Q: What does SevenNet-l3i5 (machine-learned potential) give for RuSbP in Pmn2_1?
A: The minimum optical phonon frequency ω_min at the Γ point (imaginary modes negative) is 78.56 cm-1.

Q: What does GW (G₀W₀@HSE06) give for Cd3ZnSeTe3 in P3m1?
A: The calculated Eg^dir is 1.672 eV.

Q: What does MN12-SX give for ZrS3 in Cmcm (+1.5% strain applied along the [001] axis)?
A: The calculated Eg^dir is 2.103 eV.
As measured, unstrained ZrS3 (ZrSe3 type, P21/m) has a smallest direct gap of 2.57 eV (single crystal, E perpendicular to b, optical absorption).

Task: estimate the r²SCAN+D3(BJ) result for AsS in C2/c (3 GPa).
Answer: atomic volume 21.8 Å^3/atom
Measurements on AsS (C2/c) at ambient pressure find a volume of 25.36 Å³/atom (diffraction).

Q: What does DFT-HSE06 give for Ni12SnSi3 in P4/mmm?
A: The formation energy per atom is -0.33 eV/atom.

Task: estimate the WC result for CuAuLi8 in I4_1/a.
Answer: density of states N(E) averaged over approximately EF ± 0.4 eV 0.369 states/eV per atom

Q: What does DFT-PBEsol give for Mn4N in Pm-3m (-1.6% strain applied along the [111] axis) (remark: doubtful)?
A: The density of states N(E) averaged over approximately EF ± 0.2 eV is 0.951 states/eV per atom, the spin polarization around the Fermi energy is 59.12 %, the largest on-site spin moment is 3.018 Bohr magnetons, the strain energy is 2.971 meV per atom and the uniaxial stress σ (positive in tension) is -5.885 GPa.
In experiments on unstrained Mn4N (perovskite type, Pm-3m), the ordered moment is 3.85 μB (for Mn, Mn(e) site, antiparallel to Mn(f)).

Q: What does DFT-r2SCAN give for YRh2P2 in P4/nmm (-2% strain applied along the [001] axis)?
A: The density of states N(E) averaged over approximately EF ± 0.2 eV is 0.511 states/eV per atom, the strain energy is 3.947 meV per atom and the uniaxial stress σ (positive in tension) is -3.906 GPa.

Task: estimate the DFT-r2SCAN result for Pb4Hf3O10 in I4/mmm.
Answer: calculated density 10.23 g/cm3, average nearest-neighbor distance 2.197 angstrom, a-axis length 4.114 angstrom, c 29.24 angstrom and average distance from the Pb site to the atoms in its nearest-neighbour shell 2.862 angstrom

Task: estimate the DFT (LDA) result for IrCu15 in P-6m2.
Answer: density of states N(E) averaged over approximately EF ± 0.4 eV 0.423 states/eV per atom

Q: What does DFT-r2SCAN give for Sc4N2Te3 in Pnma (+1.5% strain applied along the [100] axis)?
A: The strain energy is 1.372 meV per atom and the uniaxial stress σ (positive in tension) is 1.273 GPa.

Q: What does rVV10 give for PbFBr in Cmcm?
A: The Voigt–Reuss–Hill shear modulus is 9.38 GPa, the Young's modulus (Voigt–Reuss–Hill average) is 24.76 GPa and the ν_VRH is 0.319.

Task: estimate the DFT-PBEsol result for PbHgS2 in I-42d.
Answer: calculated band gap 0.95 eV

Q: What does DFT-HSE06 give for LiAgIn2Se4 in Ama2 (remark: doubtful: it includes the strain energy of another functional's geometry)?
A: The energy relative to the I-4 ordering is 52.68 meV per atom.

Task: estimate the MACE-MPA-0 (machine-learned potential) result for AgSO4 in I-4 (remark: doubtful: it relaxed to a cell whose proportions differ from the given one's by over 8%).
Answer: atomic volume 15.8 Å^3/atom

Task: estimate the PET-MAD-S 1.6 (machine-learned potential) result for GeS2 in P3_121.
Answer: atomic volume 23.4 Å^3/atom
In the lab, GeS2 (I-42d) shows a volume of 22.88 Å³/atom (diffraction).

Q: What does DFT-r2SCAN give for Cu2HgSnS4 in I-42m (8 GPa)?
A: The a-axis length is 5.429 angstrom, the c is 10.59 angstrom, the calculated density is 6.117 g/cm3, the average nearest-neighbor distance is 2.284 angstrom, the shortest S nearest-neighbour distance is 2.232 angstrom and the longest S–neighbour distance in the first coordination sphere is 2.497 angstrom.
When Cu2HgSnS4 (tetragonal, I-42m) at ambient pressure is measured, a = 5.566 Å and the density is 5.56 g/cm³.

Task: estimate the DFT-r2SCAN result for Mg2Hf2Pt4SbAs3 in C2 ((001) in-plane biaxial strain of -2.4%).
Answer: strain energy 15.10 meV per atom and mean in-plane stress σ∥ (positive = tensile) -5.386 GPa

Task: estimate the DD-r²SCANH result for K2AlGaS4 in C2.
Answer: calculated Eg^dir 5.590 eV

Task: estimate the HISS result for Cr8N in P4_2/mnm (using the V8N cell parameters).
Answer: calculated band gap 0.00 eV

Q: What does WC give for MnAu2Ag6 in P-1 (-2% strain applied along the [100] axis)?
A: The density of states N(E) averaged over approximately EF ± 0.2 eV is 0.358 states/eV per atom, the spin polarization around the Fermi energy is -20.05 % and the largest on-site spin moment is 4.009 Bohr magnetons.

Task: estimate the MACE-MPA-0 (machine-learned potential) result for MnNiZn4Cd2 in P4/mmm.
Answer: atomic volume 15.5 Å^3/atom

Task: estimate the DFT-PBEsol result for Fe2Pd3Ni3 in Pm ((001) in-plane biaxial strain of +0.75%).
Answer: a-axis length 4.459 angstrom, b 2.656 angstrom, c 8.595 angstrom, calculated density 10.12 g/cm3, average nearest-neighbor distance 2.515 angstrom and shortest Fe nearest-neighbour distance 2.452 angstrom

Q: What does PET-OMat-S (machine-learned potential) give for Ti2CoAg in I4/mmm (remark: without LO-TO splitting)?
A: The highest Γ-point phonon frequency is 236 cm-1.

Task: estimate the DFT (LDA) result for PbAg2GeO4 in I222 (remark: doubtful: it includes the strain energy of another functional's geometry).
Answer: formation energy per atom -1.05 eV/atom

Q: What does DFT-PBEsol give for Pb5SnSe3S3 in P4/mmm?
A: The calculated band gap is 0.00 eV.

Task: estimate the DFT-PBEsol result for TaNbIr in Fmmm.
Answer: elastic-constant Debye temperature TD 302.1 K

Task: estimate the DFT-PBEsol result for Hf3Pt in Cmcm.
Answer: B0 132 GPa

Q: What does DFT-HSE06 give for CdHg2ZnTe4 in R3m?
A: The calculated Eg^dir is 0.681 eV.

Task: estimate the DFT-r2SCAN result for CaZrN2 in I4_1/amd.
Answer: atomic volume 13.2 Å^3/atom

Task: estimate the GAM result for TiCo4Ir3 in I4/mmm (9 GPa) (remark: doubtful).
Answer: atomic volume 12.6 Å^3/atom

Q: What does r²SCAN+rVV10 give for CoNi3 in I4/mmm?
A: The density of states N(E) averaged over approximately EF ± 0.2 eV is 0.968 states/eV per atom, the spin polarization around the Fermi energy is -71.54 % and the largest on-site spin moment is 1.976 Bohr magnetons.
Experimentally, CoNi3 (alloy, Fm-3m) has an ordered moment of 1.9 μB (for Co, neutron diffuse scattering).